| formula | space group | case | method | remark | computed Eg^dir [eV] | lab value |
|---|---|---|---|---|---|---|
| layered hexagonal aluminum nitride | - | (10-10) biaxial strain, ε∥ = +1.5%, ε⊥ = 0 | HSE06@PBE | - | 4.237 | AlN (F-43m): smallest direct gap = 5.93 eV (film, spectroscopic ellipsometry) |
| LuTaO4 | P-4m2 | - | HSE06@PBE | - | 4.874 | - |
| galena (lead(II) sulfide) | Fm-3m, cubic | +2% uniaxial deformation along [110] | PBEsol | doubtful: the gap is so narrow that the bands may be crossed or inverted | 0.196 | unstrained PbS (rocksalt, Fm-3m): smallest direct gap = 0.41 eV (300 K) |
| trigonal HfSiC2 | P3m1, trigonal | [0001] axis strained by +2%, remaining dimensions unchanged | HSE06@PBE | - | 1.936 | - |
| ZrGeO4 | Cmmm | - | PBE | - | 1.460 | - |
| orthorhombic ordered Rb0.5K0.5AlCl4 | Cmmm, orthorhombic | - | PBEsol | - | 3.621 | - |
| orthorhombic AgBiTeCl2 | Cmcm, orthorhombic | - | HSE06@PBE | - | 2.616 | - |
| HfZrO4 | P-4m2 | - | PBE+U | - | 4.368 | - |
| monoclinic ordered In0.5Ga1.5O3 | Cm, monoclinic | +4.5% equibiaxial strain in (010) | HSE06@PBE | - | 2.746 | In0.5Ga1.5O3 (alloy, monoclinic beta-Ga2O3 type (dominant), C2/m): band gap = 4.55 eV (film) |
| NaLiB2F8 | Amm2 | -1% biaxial strain in the (010) plane | HSE06@PBE | - | 10.80 | - |
| CsAu3O2 | P-3m1 | - | HSE06@PBE | - | 2.700 | - |
| ScAlO3 | C2/m | +1.5% biaxial strain in the (001) plane, other dimensions held | LDA | - | 3.985 | - |
| wurtzite AlSb | P63mc | -2% biaxial strain in the (10-10) plane | HSE06@PBE | - | 1.303 | unstrained AlSb (zincblende, F-43m): smallest direct gap = 2.3 eV (295 K, critical point E0, electroreflectance) |
| rhombohedral ordered Mg0.5Cd0.5Se0.25Te0.75 | R3m, rhombohedral | - | LDA | - | 0.484 | - |
| Sr2SnTiO6 | Pmm2 | - | HSE06 | - | 4.275 | - |
| ferroelectric LiNbO3 | R3c | started as Cc | LAK | - | 4.093 | smallest direct gap = 4.3 eV (single crystal, 298 K, direct transition) |
| orthorhombic NaCu2Br3 (sodium copper bromide) | Cmcm, orthorhombic | - | HSEsol | - | 2.922 | - |
| tetragonal ordered CuIn0.5Al0.5Se2 | I-4, tetragonal | - | PBE+D3 | - | 0.188 | - |
| KO3Br | R3m | - | GW (G0W0 from PBE) | - | 6.184 | - |
| BaSb2Te4 | - | ultrathin sheet | PBE0@PBE | - | 2.289 | - |
| cubic double perovskite Sr2GaSbO6 | - | +2% equibiaxial strain in (110) | PBE | - | 0.743 | - |
| trigonal Bi5AsSe3Te3 | P3m1, trigonal | - | r2SCANh | doubtful: the step to a band edge, which was taken from another method's bands, may not hold here | 0.646 | - |
| tetragonal RbPbI2Br | P4/mmm, tetragonal | at 2 gigapascals | LDA | - | 1.041 | - |
| monoclinic ZrPtS4 (zirconium platinum sulfide) | P2/m, monoclinic | -1% equibiaxial strain in (100) | HSE06@PBE | - | 1.603 | - |